First-principles data

AgBiTe2 in R-3m by r2SCAN meta-GGA -> shear modulus 19 GPa, elastic modulus 51 GPa
lanthanum molybdenum germanide LaMoGe3 in P6_3/mmc by r2SCAN meta-GGA -> ΔHf -0.5 eV/atom
titanium gallium antimonide Ti5GaSb2 in I4/mcm by r2SCAN meta-GGA -> bulk modulus K 128 GPa
magnesium cadmium zinc oxide Mg30CdZnO32 in P4/mmm by HSE06 hybrid DFT -> theoretical E_gap with SO coupling 5.73 eV
mercury cadmium selenide HgCd4Se5 in P3m1 by HSE06 hybrid DFT -> theoretical bandgap energy 0.9 eV
orthorhombic perovskite SrZrO3 in Pnma, (010)-oriented surface by band alignment (HSE06, as a correction to r2SCAN+rVV10) (remark: from the mean of two faces 1.6 eV apart; about 1.6 eV less on a face of like energy) -> CBO vs Si (HSE06, most stable facet) 3.83 eV
Zr3Al in Pm-3m by r2SCAN meta-GGA -> volume 21 Å³ per atom [experiment: volume = 21.18 Å³/atom (diffraction)]
mercury cadmium telluride HgCdTe2 in P-4m2 by r2SCANh -> magnetic moment per atom 0.0 μB/atom
lanthanum manganese vanadium oxide LaMn3V4O12 in Im-3 by r2SCAN+U -> volume 10 Å³ per atom
anti-CdI2-type Ti2O in P-3m1 by RPA on RPBE's orbitals, for r2SCAN's lowest face -> RPA surface energy 1.89 J/m^2
lead tin telluride Pb15SnTe16 in Im-3m, (100)-oriented surface by r2SCAN meta-GGA -> surface energy per unit area 0.2 J/m^2
ScHfRu2 intermetallic in Fm-3m by r2SCAN meta-GGA -> elongation of the Wulff shape 1, flatness of the crystal's equilibrium form 1, relative area of the most exposed facet family in the Wulff construction 47.4 %, average surface energy of the equilibrium crystal shape 2.49 J/m^2, nanoparticle formation energy (size 5 nm) -0.448 eV/atom, sphericity of the equilibrium crystal shape 0.97
orthorhombic SrMoO3 by r2SCAN meta-GGA -> magnetic moment per atom 0.0 μB/atom
BaAuGa in P213, neutral Ga vacancy by r2SCAN meta-GGA -> change in total cell magnetization due to one vacancy 0.00 μB
copper beryllium sulfide Cu3BeS4 in I-42m by r2SCAN meta-GGA -> theoretical density 4.12 g/cc, E_compound − E_competing phases 46 meV/atom, cohesive energy 3.89 eV/atom, density of states at the Fermi level 0.53 per eV per atom
NiRh2 in Immm, (110) surface by r2SCAN meta-GGA -> surface energy per unit area 2.0 J/m^2
TmFe4B in P6/mmm by r2SCAN meta-GGA -> ΔHf -0.2 eV/atom
Cu2HfSn in P63/mmc, (21-30) surface by r2SCAN meta-GGA -> WF 4.7 eV
hafnium zirconium nitride Hf3Zr5N8 in R-3m, (01-12)-oriented surface by r2SCAN meta-GGA -> surface energy per unit area 1.6 J/m^2
Ag2MgSiSe4 in I-4, neutral Ag vacancy, Ag-rich by r2SCAN+rVV10 -> E_form 0.8 eV
hafnium titanium carbide Hf2TiC3 in P-3m1, isolated Cl solute atom by r2SCAN meta-GGA -> heat of solution of chlorine on the carbon sublattice -1.11 eV, E_sol(Cl_C) at the solubility limit 1.40 eV, volume change per Cl atom substituting for C 10.5 Å³
SrAl2O4 in P21, interstitial Zn by r2SCAN, against HSE06's band edges -> defect donor level below the conduction band edge 2.03 eV, trap depth of the deepest defect level, relative to the nearest band edge 2.03 eV
titanium vanadium oxide TiV2O4 in P-1 by r2SCAN+U+rVV10 -> max. atomic moment 1.75 μB, saturation magnetic polarisation Js 0.00 T, energetic preference for ferromagnetism over the lowest-lying alternative ordering -73 meV per magnetic atom
Li2NiO3 in C2/m by r2SCAN+U -> elongation of the Wulff shape 1.04, flatness of the crystal's equilibrium form 1.159, relative area of the most exposed facet family in the Wulff construction 50 %, average surface energy of the equilibrium crystal shape 1.26 J/m^2, nanoparticle formation energy (size 5 nm) -1.518 eV/atom